DFT results

According to SevenNet-l3i5 (machine-learned potential), Pb2TiSnO6 in P4/mmm has an elastic constant C44 of 72.41 GPa.
At the HSE06@PBE level, MgGeSi2O7 in C2, #5 (at the lattice parameters of MgSnSi2O7) shows a calculated smallest direct gap of 4.405 eV.
According to PBEsol+D3(BJ), In5P3As2 in I-4m2 has a formation energy of -0.1 eV/atom.
At the r2SCAN level, B20 CoSi (under 6 GPa) shows a volume of 10 Å³/atom.
At the PBE level, MoTiN2 in P4/mmm shows a lowest optical phonon at the zone centre (negative if imaginary) of -226.3 cm⁻¹.
According to r2SCAN, HgNI in P21/c, #14 (under 4 GPa) has a lattice constant a of 5.982 Å, a lattice constant b of 8.762 Å, a lattice constant c of 8.063 Å, a density of 6.916 g/cm³, a mean distance to the nearest neighbour of 2.181 Å and a mean distance from the I site to its first shell of neighbours of 2.624 Å.
According to PET-MAD-S 1.6 (machine-learned potential), Sn3Se2Te in I4/mmm, #139 (+1% (100) biaxial strain) has an energy relative to the unstrained cell of 1.413 meV/atom and a mean in-plane stress, positive in tension of 0.782 GPa.
At the PBEsol level, Sb2GaP3 in Imm2, #44 shows a shear modulus (Hill average) of 26.53 GPa and a Young's modulus (Hill average) of 60.47 GPa.
At the PBEsol level, TiNbO4 in I-4m2 shows a density of states within about 0.2 eV of the Fermi level of 0.585 states/eV per atom, a spin polarisation near the Fermi level of 55.39 % and a largest spin moment on one atom of 0.391 μB.
At the PBE level, GeSi3C4 in P3m1 (-0.5% biaxial strain in the (0001) plane) shows a calculated band gap of 2.0 eV.
At the MACE-MPA-0+D3(BJ) (machine-learned potential) level, β-Si3N4 shows a lowest optical phonon at the zone centre (negative if imaginary) of 173.4 cm⁻¹.
According to PBE+D3(BJ), TiLaLiO4 in P4/nmm, #129 (-2.25% (001) biaxial strain) has an energy relative to the unstrained cell of 5.344 meV/atom and a mean in-plane stress, positive in tension of -3.272 GPa.
Experiment gives Co2Nb (Fd-3m) a volume of 12.95 Å³/atom (diffraction). At the PET-OMat-S (machine-learned potential) level, cubic Laves phase Co2Nb shows a volume of 13 Å³/atom.
Experimentally, unstrained NiTi (P21/m) has a volume of 13.68 Å³/atom (diffraction). At the MEAM (force field) level, NiTi in P21/m (-4.5% biaxial strain in the (010) plane) (remark: doubtful: it relaxed to a cell whose proportions differ from the given one's by over 8%) shows a volume of 13 Å³/atom.
At the r2SCAN level, Al2Ni2CoTi in Amm2, #38 (+1.6% uniaxial deformation along [010], cell otherwise fixed) shows a calculated band gap of 0.0 eV.
According to PBEsol, MoWSi4 in C2/m, #12 (shear strain of +4.5% between the [001] and [010] directions) has a density of states within about 0.2 eV of the Fermi level of 0.083 states/eV per atom.
At the SevenNet-l3i5 (machine-learned potential) level, Nb5C2N3 in R-3m (remark: without LO-TO splitting) shows a highest zone-center phonon frequency of 615 cm-1.
According to LDA, Ni3Si5Sb in P3m1, #156 (remark: doubtful: it includes the strain energy of another functional's geometry) has a formation energy of -0.3 eV/atom.
According to r2SCAN+D3(BJ), Nb3WSe7Te in P3m1, #156 ((0001) biaxial strain, ε_∥ = +1.5%, ε_⊥ = 0) (remark: doubtful) has a density of states within about 0.4 eV of the Fermi level of 0.551 states/eV per atom.
At the PET-OMat-S (machine-learned potential) level, Ti7Hf2 in Amm2, #38 (uniaxial [100] strain of +1%) shows an energy relative to the unstrained cell of 1.200 meV/atom and a uniaxial stress, positive in tension of 2.071 GPa.
At the PBEsol level, Cr4C3N in Pm-3m, #221 (remark: not the ground state) shows a formation energy of -0.1 eV/atom.
According to PBEsol, Sn2CdCaLi4 in R-3m, #166 (remark: without LO-TO splitting) has a highest zone-center phonon frequency of 372 cm-1.
At the PBE level, NbTaO5 in P21/m, #11 shows a lattice constant a of 3.957 Å, a lattice constant b of 3.854 Å, a lattice constant c of 13.06 Å, a density of 5.902 g/cm³, a mean distance to the nearest neighbour of 1.883 Å and a β of the conventional cell of 90.04 °.
When unstrained TiPbO3 (tetragonal, P4mm) is measured, a = 3.904, c = 4.151 Å. At the PBEsol level, tetragonal perovskite TiPbO3 (uniaxial [001] strain of -1.5%) (remark: doubtful) shows a lattice constant c of 4.194 Å and a shortest distance from O to its first shell of neighbours of 1.769 Å.